DFT results

formula  space group  system  functional  result  lab value
B2 LuHg  -  -  r2SCAN  formation energy -0.5 eV per atom  -
strontium thiocyanate  C2/m  -  r2SCAN  density 2.41 g/cm³; cohesive energy 5.17 eV/atom  -
KNaMg2F6  I4mm  -  r2SCAN  formation energy -3.5 eV per atom  -
CsYMo2O8  P-3m1  -  r2SCAN  highest vibration at Γ, without the longitudinal shift 972 cm⁻¹; scattering efficiency of the strongest Raman line between 120 and 400 cm⁻¹ 77.8 10⁻⁹ per cm and steradian; scattering efficiency of all the Raman lines between 120 and 400 cm⁻¹, longitudinal ones aside 199.0 10⁻⁹ per cm and steradian; share of the strongest Raman line between 120 and 400 cm⁻¹ in the spectrum's area 15 %  -
fluorite-type MgF2  Fm-3m  -  HSE06  electronic permittivity 2.03; lowest optical vibration at Γ 240 cm⁻¹; highest vibration at Γ, with the longitudinal shift 552 cm⁻¹  MgF2 (rutile, P42/mnm): electronic permittivity = 1.91
Sr2Y5As5  I4/mmm  -  r2SCAN+rVV10  magnetic moment 0.1 μB per atom  -
delafossite CuScO2  R-3m  gap: HSE06, wavelength: 589, thickness: 500  r2SCAN+rVV10 with independent particles and HSE06's gap, at 589 nm  refractive index at 589 nm, if that lies below the direct gap 2.31; birefringence at 589 nm, if that lies below the direct gap 0.208  -
Ti2Tl2C  P-3m1  -  r2SCAN  magnetic moment 0.0 μB per atom  -
CsTe2  C2  -  r2SCAN+rVV10  density 4.53 g/cm³; energy above competing phases 79 meV/atom; cohesive energy 2.63 eV/atom  -
magnesium molybdate  Cmcm  -  r2SCAN+rVV10  formation energy -2.5 eV per atom  MgMoO4 (C2/m): formation enthalpy = -329.9 kcal/mol (298 K)
Te7O12F4  C2/c  -  r2SCAN+rVV10  lowest optical vibration at Γ 9 cm⁻¹; highest vibration at Γ, with the longitudinal shift 827 cm⁻¹; least principal static permittivity 13.72  -
rhombohedral Bi2Te3  R-3m  -  r2SCAN+rVV10  computed band gap 0.7 eV  band gap = 0.15 eV (300 K)
UZr3C4  I4/mmm  -  r2SCAN  volume 14 Å³ per atom  -
Pb2(HF2)(PF6)F2  P-1  -  r2SCAN+rVV10  volume 13 Å³ per atom  -
inverse perovskite Ti3InN  -  -  r2SCAN  magnetic moment 0.0 μB per atom  -
ScCuBeP2  P3m1  -  PBEsol  phonon-limited resistivity at 300 K along the best direction 47.42 μΩ cm; ratio of the highest to the lowest resistivity by direction 1.08; phonon-limited resistivity at 77 K by Ziman's formula 4.48 μΩ cm; rise of the phonon-limited resistivity with temperature at 300 K 0.418 % per K; Drude lifetime of the electrons at 300 K 33.4 fs; plasma energy in PBEsol 1.72 eV  -
La2GeI2  P-3m1  -  r2SCAN+D4  lattice thermal conductivity in its worst direction at 300 K by the Boltzmann equation in r2SCAN 0.59 W/(m K); share of the lattice thermal conductivity that is tunnelling between modes at 300 K by the Boltzmann equation in r2SCAN 2 %; mean width of the phonons, as a share of their frequency, in r2SCAN with dispersion forces at 300 K 1.2 %; ratio of the lattice thermal conductivity in r2SCAN with dispersion forces at 300 K in the best direction to that in the worst 8.1; free path beyond which half of the heat is carried at 300 K by the Boltzmann equation in r2SCAN 36.9 nm; mean lattice thermal conductivity with one isotope of each element at 300 K by the Boltzmann equation in r2SCAN 3.39 W/(m K)  -
LiCu3O2  R-3m  -  HSE06  volume 13 Å³ per atom  -
SrRh2GeSi  I4mm  -  PBEsol  magnetic moment 0.0 μB per atom  -
Cs2AuC6  P-3m1  -  PBE  volume 20 Å³ per atom  -
10H-plumbous iodide  -  -  r2SCAN+rVV10  volume 42 Å³ per atom  PbI2 (R-3m): volume = 41.84 Å³/atom (diffraction)
BeIBr  Pmc2_1  -  rev-vdW-DF2  density 4.32 g/cm³  -
NiZrVN2  I4mm  -  r2SCAN  density 6.86 g/cm³; energy above competing phases 180 meV/atom; cohesive energy 6.06 eV/atom; states at Fermi level 0.49 per eV per atom  -
PrOs2  Fd-3m  -  r2SCAN  density 15.21 g/cm³; energy above competing phases 38 meV/atom; states at Fermi level 1.11 per eV per atom  -